Computed values

In experiments on NiPS3 (C2/m), the optical gap is 1.8 eV (roughly, the onset of absorption above weak d–d peaks, between 10 and 400 K, by spectroscopic ellipsometry, on a single crystal). Calculations on nickel thiophosphate (NiPS3) (C2/m) with DFT (LDA) (remark: doubtful: the gap is so narrow that the bands may be crossed or inverted) yield a theoretical lowest direct band-gap energy E_dir of 0.402 eV.
With PBE+D3(BJ), we obtain for In2GaBAs4 (I-4) ((100)-plane biaxial strain: +2%, cell clamped out of plane) a theoretical lowest direct band-gap energy E_dir of 0.166 eV.
With HSE06@PBE, we obtain for SnCO4 (Cc) (+1% isotropic strain within the (001) plane) a theoretical lowest direct band-gap energy E_dir of 4.233 eV.
With DFT (LDA), we obtain for In2AlSb3 (C2221) (on the lattice of Ga2AlSb3) a theoretical lowest direct band-gap energy E_dir of 0.914 eV.
Calculations on HfTi3O8 (C2/m) (+2.25% shear, axes [100] and [010]) with B3LYP yield a theoretical lowest direct band-gap energy E_dir of 3.705 eV.
With PBEsol+D3(BJ), we obtain for TlCuO (P4322) a theoretical lowest direct band-gap energy E_dir of 0.491 eV.
With revPBE, we obtain for RbAu3Se2 (P-3m1) (+3.6% biaxial strain in the (0001) plane, other dimensions held) a theoretical lowest direct band-gap energy E_dir of 2.531 eV.
In the lab, MgTiO3 (geikielite, R-3) at ambient pressure shows a band gap of 3.7 eV. With GW (G0W0 from PBE), we obtain for magnesium metatitanate (MgTiO3) (P4mm) (under 10 GPa) a theoretical lowest direct band-gap energy E_dir of 4.780 eV.
Calculations on alpha-magnesium hydride with vdW-DF yield a theoretical lowest direct band-gap energy E_dir of 4.907 eV.
Calculations on bismuth oxyselenide (Bi2O2Se) (I4/mmm) (uniaxial ε_[001] = +4.5%, ε⊥ = 0) with HSE06@PBE yield a theoretical lowest direct band-gap energy E_dir of 2.201 eV.
With B3LYP, we obtain for PbGe3Se4 (Pm) ((001)-plane biaxial strain: +3%, cell clamped out of plane) a theoretical lowest direct band-gap energy E_dir of 2.009 eV.
When GaAl2N3 (alloy, P63mc) is measured, the band gap is 4.87 eV (film, optical transmittance and reflectance). With mBJ, we obtain for GaAl2N3 (P3m1) a theoretical lowest direct band-gap energy E_dir of 4.003 eV.
With HSE06@PBE, we obtain for HfSiC2 (P3m1) (-1.5% isotropic strain within the (0001) plane) a theoretical lowest direct band-gap energy E_dir of 1.636 eV.
With DFT (PBE), we obtain for beta-yttrium pyrosilicate a theoretical lowest direct band-gap energy E_dir of 4.871 eV.
Measurements on Al0.5In0.5P (alloy, F-43m) find a smallest direct gap of 2.61 eV (film, 6e+17 carriers per cm³, p-type cladding layer in laser structure, photoreflectance). With WC, we obtain for InAlP2 (P3m1) a theoretical lowest direct band-gap energy E_dir of 1.518 eV.
With DFT (LDA), we obtain for β-germanium(IV) nitride (P63/m) (-1.5% strain applied along the [1-100] axis) a theoretical lowest direct band-gap energy E_dir of 2.359 eV.